{"compound": "NiCu", "space_group": "P4/mmm", "system": "3:3 superlattice", "method": "GGA-PBE", "density of states within about 0.4 eV of the Fermi energy [states/eV per atom]": 0.941, "spin polarisation near the Fermi level [%]": -48.48, "largest local spin magnetic moment μ_spin [Bohr magnetons]": 0.607, "isotropically averaged Drude plasma energy [eV]": 5.778, "in-plane Drude plasma frequency [eV]": 5.848, "intraband plasma frequency ω_p (E ∥ c) [eV]": 5.635}
{"compound": "PtPdGe2", "space_group": "Pmc2_1", "system": "1:1 superlattice", "method": "DFT-LDA", "density of states within about 0.4 eV of the Fermi energy [states/eV per atom]": 0.303}
{"compound": "Hf2SnSiO8", "space_group": "P-1", "system": "1 + 1 superlattice", "method": "GGA-PBE", "electron band mass [m_e]": 0.45}
{"compound": "Zn2Mg2S3Se", "space_group": "Cm", "system": "2:2 superlattice", "method": "GGA-PBE", "electron band mass [m_e]": 0.20}
{"compound": "anatase TiO2", "space_group": "I41/amd", "method": "AM05", "computed electronic band gap [eV]": 2.2, "measured": "band gap 3.2 eV (anatase)"}
{"compound": "NiCoFe", "space_group": "Pmm2", "system": "1:1 superlattice", "method": "PET-OMat-S (machine-learned potential)", "G_VRH [GPa]": 65.70, "E_Hill [GPa]": 167.7, "Poisson's ratio (Hill)": 0.276, "longitudinal sound speed in the polycrystalline material [km s⁻¹]": 4.947, "transverse sound velocity v_t of the polycrystalline aggregate [km s⁻¹]": 2.751, "θ_D from the mean sound velocity [K]": 409.4, "measured": "NiCoFe (alloy, Fm-3m): shear modulus 65 GPa (isotropic average from single-crystal sound velocities), Poisson's ratio 0.34 (isotropic average from single-crystal sound velocities); NiCoFe (fcc, Fm-3m): Young's modulus 162.3 GPa (tensile test)"}
{"compound": "TiS2", "system": "2D form, parallel bilayer, S-on-S stacking", "method": "vdW-DF2", "interlayer binding energy of the bilayer [J/m²]": 0.278}
{"compound": "NiCoFe2Mn2", "space_group": "P4mm", "system": "1:1 superlattice", "method": "PET-OMat-S (machine-learned potential)", "formation energy [eV atom⁻¹]": 0.1}
{"compound": "CoMnAs4", "space_group": "P2/m", "method": "SevenNet-0 (machine-learned potential)", "atomic volume [Å^3/atom]": 16}
{"compound": "PdBrCl", "space_group": "P3m1", "system": "3 + 3 superlattice", "method": "rev-vdW-DF2", "remark": "doubtful", "density of states within about 0.4 eV of the Fermi energy [states/eV per atom]": 1.423}
{"compound": "CuAu-ordered GaInSb2", "space_group": "P-4m2", "method": "B3LYP", "computed electronic band gap [eV]": 0.0, "measured": "Ga0.5In0.5Sb (alloy, F-43m): band gap 0.34 eV"}
{"compound": "InSe", "system": "2D form", "method": "GGA-PBEsol", "computed electronic band gap [eV]": 1.6}
{"compound": "TaS2", "system": "sheet", "method": "r2SCAN meta-GGA", "work function [eV]": 6.0}
{"compound": "HgCd3S2Te2", "space_group": "P3m1", "method": "GGA-PBE", "remark": "doubtful: it includes the strain energy of another functional's geometry", "formation energy [eV atom⁻¹]": -0.4}
{"compound": "Sn4Cu2AuPd", "space_group": "P2/m", "system": "1:1 superlattice", "method": "PET-MAD-S 1.6 (machine-learned potential)", "G_VRH [GPa]": 25.14, "E_Hill [GPa]": 68.47, "highest phonon frequency at q = 0 for the cell used in the calculation [cm-1]": 230.5}
{"compound": "InGaSTe", "system": "sheet", "method": "HSE06 hybrid DFT", "computed electronic band gap [eV]": 2.4}